formula; symmetry; case; theory; result; experimental value
ZrSnS4; P-4m2; -; PBEsol; volume per atom 23.0 Å³ per atom; -
C6H3Cl3; C2/c; at 2 gigapascals; r²SCAN+D3(BJ); electron effective mass m* 2.66 mₑ; -
TiWGe; P4/nmm; -; RPA@r²SCAN; ΔHf -0.29 eV atom⁻¹; -
CrPt2Ga; P4/mmm; -; PET-OMat-S (machine-learned potential); ΔHf -0.41 eV atom⁻¹; -
epsilon-FeSi; P213; -3% biaxial strain in the (110) plane; PBEsol; "energy relative to the unstrained structure 33.05 meV per atom; mean in-plane stress σ∥ (positive = tensile) -17.18 GPa"; -
In4Al3Sb7; R3m; -1.5% biaxial strain in the (0001) plane; r2SCAN; "energy relative to the unstrained structure 4.955 meV per atom; mean in-plane stress σ∥ (positive = tensile) -1.649 GPa"; -
germanium disulfide; P4_2/nmc; at 3 gigapascals; r2SCAN; hole conductivity effective mass (directional harmonic mean) 1.137 mₑ; -
NiAgIr6; P4/mmm; -; r2SCAN; "shear sound speed (polycrystalline) 2.618 km/s; Debye temperature derived from elastic moduli 359.7 K"; -
Mo4Pd5Pt3; C2; -; LDA; average DOS within approximately ±0.4 eV of the Fermi level 0.652 states/eV per atom; -
nickel diselenide; Pa-3; -; HSE06; calculated electronic band gap 0.00 eV; -
CsScTe2; P63/mmc; -; PBEsol; ΔHf -1.24 eV atom⁻¹; -
Li2Ge2S3; C2/m; -; HSE06; average distance from the S site to its 6 nearest neighbors 2.573 Å; -
LaInCaTe3; Cmcm; -; r2SCAN; calculated electronic band gap 1.16 eV; -
CdSc2HfO6; P-6m2; -; r2SCAN; ΔHf -3.01 eV atom⁻¹; -
C16H12N8Se2; P-1; at 4.5 gigapascals; HSE06+D3; calculated smallest valence-to-conduction band gap at the same k-point 2.671 eV; -
nickel orthosilicate spinel; -; -; PBEsol+SOC; "largest single-site spin moment (m_max) 1.552 μ_B; maximum on-site orbital magnetic moment (absolute value) 0.142 μ_B"; Ni2SiO4 (Pnma): ordered moment = 2.08 μB (for Ni, 2 K, neutron powder diffraction)